With r2SCAN, we obtain for Al4 Ru2 Sc3 Ti3 in No. 139 an atomic volume of 16.7 Å^3/atom.
With HSE06+D3, we obtain for Au2 C2 N2 O1 S1 in No. 6 an atomic volume of 19.2 Å^3/atom.
Calculations on P2Se3 in P21/m with LDA yield an atomic volume of 20.7 Å^3/atom.
With rev-vdW-DF2, we obtain for 1T-hafnium(IV) sulfide (at 3 GPa) an atomic volume of 20.6 Å^3/atom.
Calculations on Se1 Zr1 in No. 194 with r2SCAN yield an atomic volume of 20.0 Å^3/atom.
With HSE06, we obtain for Ge2 Ti2 V1 Zr1 in No. 115 an atomic volume of 16.7 Å^3/atom.
With MACE-MPA-0 (machine-learned potential), we obtain for SrMgLa2 in Fm-3m an atomic volume of 36.2 Å^3/atom.
Calculations on AlB4N5 in I-4m2 with PBEsol yield an atomic volume of 6.7 Å^3/atom.
Calculations on As1 Ga3 N4 in No. 160 with r2SCAN+D3(BJ)-ATM yield an atomic volume of 12.4 Å^3/atom.
With BEEF-vdW, we obtain for niobium(II) oxide (NbO) in No. 221 (at 5 GPa) an atomic volume of 12.5 Å^3/atom. In experiments on NbO (Pm-3m) at ambient pressure, the volume is 12.44 Å³/atom (diffraction).
Calculations on CaCu4Zn2 in I4/mmm with r2SCAN yield an atomic volume of 14.6 Å^3/atom.
Calculations on ilmenite-type lithium metatantalate in No. 148 with r2SCAN yield an atomic volume of 11.2 Å^3/atom. In the lab, LiTaO3 (R3c) shows a volume of 10.56 Å³/atom (diffraction).
With LDA, we obtain for As2 Bi1 Ga4 P1 in No. 82 an atomic volume of 23.5 Å^3/atom.
With LDA, we obtain for AgBF4 in Cmcm an atomic volume of 12.0 Å^3/atom. In the lab, AgBF4 (Pnma) shows a volume of 12.09 Å³/atom (diffraction).
With PBEsol, we obtain for BaSrAl2Ga2O8 in P-3 (-0.5% biaxial strain in the (0001) plane) an atomic volume of 13.9 Å^3/atom.
With r2SCAN, we obtain for S1 Se1 Si1 in No. 9 an atomic volume of 24.5 Å^3/atom.
With HSE06, we obtain for Fe4 Hf1 Si3 in No. 123 an atomic volume of 11.2 Å^3/atom.
With PBEsol, we obtain for Au1 Cu1 Rb2 Se2 in No. 12 an atomic volume of 33.5 Å^3/atom.
Calculations on hcp lutecium with HSE06 yield an atomic volume of 30.6 Å^3/atom. As measured, it has a volume of 29.50 Å³/atom (diffraction).
With PBEsol+D3(BJ), we obtain for dicesium pentafluoroaluminate (Cs2AlF5) in No. 123 an atomic volume of 19.6 Å^3/atom. Experimentally, Cs2AlF5 (Pmn21) has a volume of 19.29 Å³/atom (295 K, diffraction).
Calculations on Al1 Ge1 Y1 in No. 11 with HSE06 yield an atomic volume of 20.3 Å^3/atom. Experimentally, Al1 Ge1 Y1 (Cmcm) has a volume of 20.31 Å³/atom (diffraction).
Calculations on Ge3 Ir1 Sr1 in No. 42 with r2SCAN yield an atomic volume of 20.2 Å^3/atom.
Calculations on Au1 Nb7 in No. 123 (at 4 GPa) with optB88-vdW yield an atomic volume of 17.8 Å^3/atom.
Calculations on Cl5 F3 Pd2 in No. 8 with PBEsol yield an atomic volume of 18.7 Å^3/atom.
Calculations on Ag1 Ge2 P3 in No. 8 with vdW-DF2 yield an atomic volume of 23.7 Å^3/atom.
With HISS, we obtain for Sn3Ge4C in P3m1 (at 3 GPa) an atomic volume of 22.6 Å^3/atom.
With HSE06, we obtain for Cd3Pt2Au in P4/mmm an atomic volume of 17.7 Å^3/atom.
Calculations on Al1 H6 Mn1 in No. 148 with r2SCAN (remark: doubtful: it relaxed to a cell whose proportions differ from the given one's by over 8%) yield an atomic volume of 9.4 Å^3/atom.
Calculations on Al3 P2 Zn1 in No. 12 with PBEsol yield an atomic volume of 16.4 Å^3/atom.
Calculations on P1 Pt3 Y1 in No. 99 (-2% biaxial strain in the (001) plane) with r2SCAN yield an atomic volume of 16.9 Å^3/atom.
Calculations on As1 B3 P1 Sb1 in No. 44 (at 6 GPa) with r2SCAN yield an atomic volume of 13.8 Å^3/atom.
With BEEF-vdW, we obtain for Hf2 S2 Se4 W1 in No. 5 an atomic volume of 24.2 Å^3/atom.